Simulation summary

A neutral W monovacancy (VW) in WCu [P4/mmm] (-3% biaxial (001) strain, 32-atom supercell, W-rich conditions) was studied in DFT (LDA) (remark: doubtful: it includes the strain energy of another functional's geometry), where its defect formation energy equals 1.73 eV.
Within RPBE, a (110) surface slab of PtNiZn2 (film thickness ca. 9 Å, Miller indices {101} referred to the underlying tetragonal lattice) is found to have a work function Φ of 4.19 eV.
wurtzite MgS [P63mc] was studied in PBE0@PBE, where its calculated energy band gap equals 5.11 eV.
Within DFT (LDA), Ge substituting for N (site 3 of 4) in Sc5InN6 [Cmmm] (1 in 12) is found to have a calculated energy of the lowest unoccupied state relative to the highest occupied state of 0.000 eV.
Within DFT (r2SCAN), the (010) surface of NbSb2 [C2/m] (5.4 Å thick film) (remark: doubtful: it includes the strain energy of another functional's geometry) is found to have a γ_surf of 1.31 J/m².
Within PET-OMat-S (machine-learned potential), Si substituting for B in GaBNSb [R3m] (1 in 7) (remark: doubtful: it includes the strain energy of another functional's geometry) is found to have an energy of substitution of 0.84 eV.
orthorhombic Cu2GeSe3 [Imm2] was studied in DFT (PBE), where its density of states N(E) averaged over approximately EF ± 0.2 eV equals 0.176 states/eV per atom.
Within DFT (PBEsol), a neutral Li monovacancy (VLi) (5-fold site) in Li4AlTaO6 [Amm2] (36 atoms/cell) is found to have a net spin magnetization integrated over the cell of 0.999 Bohr magnetons and a maximum site-projected spin moment of 0.189 Bohr magnetons.
Within GLLB-SC, a sheet of SnO [Pmn21] (1 layer) (remark: doubtful) is found to have a CBM effective mass of 0.66 m₀.
Within DFT (LDA), hcp Ag [P63/mmc] (remark: doubtful: the k-mesh, or the interpolation on it, may be too coarse) is found to have a density of states N(E) averaged over approximately EF ± 0.4 eV of 0.288 states/eV per atom.
Within HSE06@PBE, YAlO3 [R-3c] is found to have a calculated max. energy gap near EF of 6.996 eV and a calculated energy of the lowest unoccupied state relative to the highest occupied state of 6.996 eV.
A neutral N monovacancy (VN) (site 5 of 5) in Hf2Zr4CN5 [P3m1] (36-atom host supercell, chemical potentials taken from the elemental phases) was studied in DFT (PBE) (remark: doubtful: it includes the strain energy of another functional's geometry), where its defect formation energy equals 3.48 eV.
In experiments on bulk GaP (sphalerite, F-43m), the band gap is 2.24 eV (298 K). The (110) surface of GaP (5.8 Å thick film) was studied in DFT (PBEsol), where its calculated energy band gap equals 0.29 eV.
Within DFT (PBEsol), neutral Hf on the vanadium site (Hf_{V}) in HfVO4 [Cmmm] (24 atoms/cell) (remark: doubtful) is found to have a density of states N(E) averaged over approximately EF ± 0.4 eV of 0.358 states/eV per atom and a spin polarisation near the Fermi level of 98.25 %.
Pt-site Ga (GaPt) in PtPd2 [P-3m1] (1 of 9 replaced) was studied in DFT (PBEsol), where its a-axis length equals 2.747 Å, its c equals 6.710 Å, its doped-site bond distance d_avg, averaged over the 12 nearest neighbours equals 2.725 Å and its change in average atomic volume equals -0.311 %.
Measurements on NbO (Pm-3m) find a formation enthalpy of -419.7 kJ/mol, or -2.175 eV/atom (298 K, Kubaschewski thermochemical tables). NbO [Pm-3m] was studied in DFT (PBEsol), where its E_f equals -2.12 eV per atom.